{"formula": "PtNb2S4Se2", "sg": "C2/m", "xc": "rVV10", "mean atomic volume [Å^3/atom]": 20.9}
{"formula": "HgScAu", "sg": "Cmcm", "xc": "HSE06", "mean atomic volume [Å^3/atom]": 19.9}
{"formula": "Fe3Co3Pd2", "sg": "P4mm", "case": "under an applied pressure of 12 GPa", "xc": "PBEsol", "mean atomic volume [Å^3/atom]": 11.3}
{"formula": "InTlF6", "sg": "P3", "xc": "PBEsol", "mean atomic volume [Å^3/atom]": 15.3}
{"formula": "UAgGa", "sg": "P6_3/mmc", "xc": "r2SCAN", "mean atomic volume [Å^3/atom]": 19.9}
{"formula": "Cu2PtAl3", "sg": "P4/mmm", "xc": "mBEEF", "mean atomic volume [Å^3/atom]": 13.3}
{"formula": "Cu6PbWSe8", "sg": "F-43m", "xc": "r2SCAN", "mean atomic volume [Å^3/atom]": 23.0}
{"formula": "CaB6", "sg": "Pm-3m", "xc": "PBEsol", "mean atomic volume [Å^3/atom]": 10.1, "experiment": "volume 10.17 Å³/atom (diffraction)"}
{"formula": "MoRh", "sg": "Amm2", "xc": "PBEsol", "mean atomic volume [Å^3/atom]": 14.4}
{"formula": "URh2Ge2", "sg": "I4/mmm", "case": "uniaxial [100] strain of +0.8%", "xc": "PBEsol", "mean atomic volume [Å^3/atom]": 16.9}
{"formula": "Li2CaAg2As2", "sg": "R-3m", "case": "-0.75% uniaxial strain along [0001]", "xc": "PBEsol", "mean atomic volume [Å^3/atom]": 18.0}
{"formula": "Zr2PdNiCu2In2", "sg": "P-4m2", "xc": "r2SCAN", "mean atomic volume [Å^3/atom]": 16.5}
{"formula": "C12H20CoN2O12", "sg": "C2/m", "case": "under an applied pressure of 2 GPa", "xc": "rVV10", "mean atomic volume [Å^3/atom]": 8.5, "experiment": "C12H20CoN2O12 (C2/m) at ambient pressure: volume 9.18 Å³/atom (293 K, diffraction)"}
{"formula": "15R-ZnS", "sg": "R3m", "xc": "PBEsol", "mean atomic volume [Å^3/atom]": 19.2, "experiment": "volume 19.85 Å³/atom (15-layer polytype, diffraction)"}
{"formula": "CGeSi3", "sg": "C2/m", "case": "under an applied pressure of 16 GPa", "xc": "PBEsol", "mean atomic volume [Å^3/atom]": 13.9}
{"formula": "CBrN", "sg": "Pmmn", "xc": "r2SCAN+D3(BJ)", "mean atomic volume [Å^3/atom]": 21.8}